Calculations on Mg3Zn2O5 in R-3m with r²SCAN yield a calculated E_gap of 3.1 eV.
With GW (G₀W₀@PBE), we obtain for Cu2CN2 in I4/mmm (-1.5% biaxial strain in the (100) plane) a calculated E_gap of 1.0 eV.
With GGA-PBE, we obtain for SiWO5 in I4mm a ρ of 4.595 g/cm3, a mean nearest-neighbour distance of 1.727 Å, a length of lattice vector a of 4.951 Å, a unit cell dimension c of 8.609 Å and an average distance from the Si site to its 5 nearest neighbors of 1.716 Å.
With PET-OMAD-S (machine-learned potential), we obtain for Au3Cu4 in Imm2 an arithmetic mean of the Voigt and Reuss shear moduli of 36.03 GPa, an E_Hill of 100.3 GPa, a ν (Hill average) of 0.392, an isotropic aggregate VP of 3.746 km s⁻¹, a transverse wave speed cT in a polycrystalline solid of 1.579 km s⁻¹ and a θD^el of 221.2 K.
With GGA-PBEsol, we obtain for InAs in C2/m a density of states within about 0.2 eV of the Fermi energy of 0.517 states/eV per atom and a ⟨vF⟩ of 10.62 10⁵ m/s.
Calculations on Co2SnSi in Imm2 (-1% biaxial strain in the (100) plane) with MACE-MPA-0 (machine-learned potential) yield a ΔE vs. the undeformed cell of 2.654 meV per atom and an average in-plane stress (tensile positive) of -2.886 GPa.
With GGA-PBEsol, we obtain for La2PdNiGa4 in Amm2 (+1% uniaxial strain along [010], other dimensions held) a density of states within about 0.2 eV of the Fermi energy of 0.673 states/eV per atom, a ΔE vs. the undeformed cell of 0.864 meV per atom and a uniaxial stress (+ tensile, − compressive) of 1.561 GPa.
With PET-OMAD-S (machine-learned potential), we obtain for 3R-CuAlO2 (-1.2% biaxial strain in the (0001) plane) a volume of 10 A^3/atom. In the lab, unstrained CuAlO2 (R-3m) shows a volume of 10.04 Å³/atom (diffraction).
With GGA-PBE, we obtain for VMoN2 in P-6m2 a length of lattice vector a of 2.822 Å, a unit cell dimension c of 5.474 Å, a ρ of 7.693 g/cm3, a mean nearest-neighbour distance of 2.113 Å, a shortest N–neighbor distance in the first coordination shell of 2.099 Å and a longest N–neighbour distance in the first coordination sphere of 2.157 Å.
With GGA-PBE, we obtain for Cs4InVP4 in I222 (+4.5% shear strain between [010] and [100]) a ΔE vs. the undeformed cell of 3.241 meV per atom and a shear stress τ of 0.640 GPa.
Calculations on 2H-SnS2 in P-3m1 (-1.6% biaxial strain in the (0001) plane) with HSE yield a calculated lowest direct band-gap energy E_dir of 2.691 eV. When unstrained SnS2 (CdI2 type, P-3m1) is measured, the smallest direct gap is 2.88 eV (single crystal, forbidden direct transitions, optical absorption).
Calculations on HgZrN2 in R-3m with GGA-PBE yield a ρ of 9.627 g/cm3, a mean nearest-neighbour distance of 2.325 Å, a length of lattice vector a of 3.384 Å, a unit cell dimension c of 16.69 Å and an average distance from the Hg site to its 6 nearest neighbors of 2.581 Å.
Calculations on GaAl6P7 in Cm (-1% biaxial strain in the (010) plane) with MACE-MPA-0+D3(BJ) (machine-learned potential) yield a volume of 20 A^3/atom.
With GLLB-SC, we obtain for KSrCO3F in P-6m2 (+1% biaxial strain in the (0001) plane) an electron effective mass m* of 0.65 m_0.
With r2SCAN+D3(BJ), we obtain for fluorite CdF2 (on the lattice of CaF2) (remark: doubtful; without LO-TO splitting) a top zone-centre optical mode of 309 cm⁻¹. When unstrained CdF2 (Fm-3m) is measured, the highest zone-centre phonon is 315 cm⁻¹ (300 K, Raman scattering).
Calculations on CaCu5-type ThNi5 (-0.75% biaxial strain in the (0001) plane) with MACE-MPA-0 (machine-learned potential) yield a volume of 14 A^3/atom. In the lab, unstrained ThNi5 (P6/mmm) shows a volume of 13.96 Å³/atom (diffraction).
With GGA-PBEsol, we obtain for BaSnNb2O6 in P4/mmm (-3% biaxial strain in the (001) plane) a density of states within about 0.2 eV of the Fermi energy of 0.302 states/eV per atom and an average in-plane stress (tensile positive) of -14.20 GPa.
Calculations on an ultrathin sheet of P (+0.8% biaxial strain in its plane) with GGA-PBE yield an ionization potential (IP) of 5.1 eV.
Calculations on TiNbN2 in P4/mmm with SCAN yield a calculated E_gap of 0.0 eV.
With GGA-PBEsol, we obtain for Li2FeO3 in Cmc21 (-1% biaxial strain in the (100) plane) a calculated lowest direct band-gap energy E_dir of 0.227 eV.
With PET-OMat-S (machine-learned potential), we obtain for Ta2Si3C5 in R3m (remark: without LO-TO splitting) a top zone-centre optical mode of 805 cm⁻¹.
Calculations on SnGeO2S2 in Cmmm (at 16 GPa) with revPBE+D3(BJ) (remark: doubtful) yield a density of states within about 0.2 eV of the Fermi energy of 0.070 states/eV per atom.
Calculations on AlB3N4 in Pmm2 with PBE+D3(BJ) yield a volume of 10 A^3/atom.
Calculations on Ti2TaRu3 in P4/mmm with SevenNet-l3i5 (machine-learned potential) yield a volume of 15 A^3/atom.
Calculations on beta-GaS in P63/mmc (-1.5% uniaxial strain along [1-100]) with PBE+D3(BJ) yield an average ε∞ of 6.503 and a polarization-averaged long-wavelength refractive index of 2.550. Measurements on unstrained GaS (P63/mmc) find a refractive index of 2.715 (at 633 nm). Measurements on unstrained GaS (hexagonal, P63/mmc) find an electronic permittivity of 5.3 (along c).
With GGA-PBEsol, we obtain for PtPd2NiSi2 in P-4m2 (-0.75% biaxial strain in the (100) plane) a unit cell dimension c of 5.463 Å, a ρ of 10.03 g/cm3, a mean nearest-neighbour distance of 2.393 Å, a shortest Pd–neighbor distance in the first coordination shell of 2.372 Å, a longest Pd–neighbour distance in the first coordination sphere of 2.814 Å and a strain perpendicular to the (100) plane of 0.855 %.
With rev-vdW-DF2, we obtain for CdPb2Te3 in C2 a lowest optical phonon frequency at Γ (imaginary shown as negative) of 35.90 cm⁻¹.
With SevenNet-l3i5 (machine-learned potential), we obtain for Co9Al2Ge in P-3m1 (remark: without LO-TO splitting) a top zone-centre optical mode of 299 cm⁻¹.
With GGA-PBE, we obtain for CaSe in Fm-3m (on the lattice of CaS) a static dielectric constant κ of 10. When unstrained CaSe (Fm-3m) is measured, the static permittivity is 7.8.
Calculations on Pb2SbNbO6 in Amm2 with GGA-PBE yield a volume of 19 A^3/atom.
Calculations on rhombohedral AsI3 (on the lattice of SbI3) with PBE+D3(BJ) yield a calculated lowest direct band-gap energy E_dir of 2.173 eV.
Calculations on HfZrNi2Sn2 in R3m (-2% uniaxial strain along [0001]) with DFT-LDA yield a length of lattice vector a of 4.259 Å, a unit cell dimension c of 20.34 Å, a ρ of 9.736 g/cm3, a mean nearest-neighbour distance of 2.549 Å, a shortest Ni–neighbor distance in the first coordination shell of 2.541 Å and a longest Ni–neighbour distance in the first coordination sphere of 2.602 Å.